Nd2Ti2O7 [P21, #4] | revPBE (remark: 4f levels left out) | calculated band gap: 3.10 eV
K3Nb2AsSe11 [Cc, #9] | rev-vdW-DF2 | calculated band gap: 1.06 eV
La3CuGeSe7 [P63, #173], based on the r²SCAN-rVV10 crystal structure | LC-ωPBE | calculated band gap: 6.68 eV; vs lab value: band gap 2.0 eV (hexagonal, approximate value)
Ba2BiInS5 [Cmc21, #36] | LAK | calculated band gap: 2.14 eV; vs lab value: band gap 1.55 eV
lacunar spinel GaV4Se8 [F-43m], on the r2SCAN structure | HISS | calculated band gap: 0.00 eV; vs lab value: band gap 0.17 eV (cubic lacunar spinel, single crystal, 300 K, infrared reflectivity)
wurtzite GaN, at the r²SCAN equilibrium geometry | B3LYP | calculated band gap: 3.61 eV; vs lab value: band gap 3.4 eV (hexagonal)
Li(H2SeO3)(HSeO3) [Pc, #7] | BEEF-vdW | calculated band gap: 4.30 eV; vs lab value: optical gap 4.9 eV (single crystal, 298 K, approximate value, optical absorption edge)
scheelite SrWO4 [I41/a] | LAK | calculated band gap: 5.11 eV
tetragonal AgGaS2, at the r²SCAN equilibrium geometry | CAM-B3LYP | calculated band gap: 4.94 eV; vs lab value: band gap 2.73 eV
AlSb [F-43m, #216], based on the r²SCAN-rVV10 crystal structure | PBE0 | calculated band gap: 2.39 eV; vs lab value: band gap 1.6 eV
alpha-SnSe [Pnma] | DFT (r2SCAN) | calculated band gap: 1.02 eV; vs lab value: band gap 0.9 eV (orthorhombic)
KYbSiS4 [P21, #4], at the r²SCAN equilibrium geometry | CAM-B3LYP | calculated band gap: 4.87 eV; vs lab value: KYbSiS4 (monoclinic): band gap 2.34 eV (single crystal)
vacancy-ordered double perovskite Cs2TeI6, based on the r²SCAN-rVV10 crystal structure | PBEsol-1/2 | calculated band gap: 2.08 eV; vs lab value: optical gap 1.59 eV (approximate, UV-visible diffuse reflectance)
tetragonal CsO2 [I4/mmm, #139] | hybrid DFT (HSE06) | calculated band gap: 2.05 eV
cubic perovskite KTaO3, at the r²SCAN equilibrium geometry | an optimally tuned hybrid with spin-orbit coupling | calculated band gap: 3.94 eV; vs lab value: band gap 3.55 eV (295 K, spectroscopic ellipsometry)
NaCl-type NaBr, based on the r²SCAN-rVV10 crystal structure | G0W0@r²SCAN | calculated band gap: 7.30 eV; vs lab value: band gap 7.5 eV (rock-salt, approximate)
rock salt KI, based on the r²SCAN-rVV10 crystal structure | PBE0 | calculated band gap: 5.72 eV; vs lab value: band gap 6.2 eV (B1 (NaCl-type))
Ca2ZnSi2O7 [P-421m, #113] | B3LYP | calculated band gap: 6.17 eV
stannite-type Cu2CdSnSe4 | B3LYP | calculated band gap: 0.79 eV; vs lab value: band gap 0.94 eV (stannite, 300 K, direct, average or recommended value)
calcite-type GaBO3 [R-3c, #167], at the r²SCAN equilibrium geometry | mBJ | calculated band gap: 6.44 eV
monoclinic HfO2 [P21/c, #14], at the r²SCAN equilibrium geometry | LC-ωPBE | calculated band gap: 11.32 eV; vs lab value: band gap 5.7 eV (monoclinic)
zircon-type YCrO4 | PBE+D3 (remark: D3 may have made this false) | calculated band gap: 0.00 eV
K3B6O10Cl [R3m, #160] | RPBE | calculated band gap: 5.52 eV
SnP2S6 [R3, #146], based on the r²SCAN-rVV10 crystal structure | hybrid DFT (HSE06) | calculated band gap: 2.17 eV; vs lab value: band gap 2.3 eV (layered rhombohedral R3, single crystal, UV-Vis-NIR transmission)
rock salt LaN [Fm-3m, #225] | hybrid DFT (HSE06) | calculated band gap: 0.73 eV
rock salt LuN | r²SCANh | calculated band gap: 0.83 eV; vs lab value: band gap 1.55 eV (rock-salt)
ferroelectric LiNbO3 [R3c] | r²SCAN+D3 | calculated band gap: 4.02 eV; vs lab value: band gap 4.19 eV (ultraviolet reflectivity)
delafossite LaCuO2 | revTPSS | calculated band gap: 2.43 eV
TaCl5 [C2/m, #12] | HSE06, corrected for spin-orbit coupling | calculated band gap: 4.09 eV
chalcopyrite CdSnAs2 [I-42d, #122] | vdW-DF2 | calculated band gap: 0.00 eV; vs lab value: band gap 0.26 eV (chalcopyrite)
tetragonal TlInTe2 [I4/mcm, #140] | r²SCAN+D4 | calculated band gap: 0.87 eV; vs lab value: band gap 0.86 eV (indirect)
YAG (Y3Al5O12) | hybrid DFT (HSE06) | calculated band gap: 6.29 eV; vs lab value: optical gap 6.5 eV (295 K, absorption onset)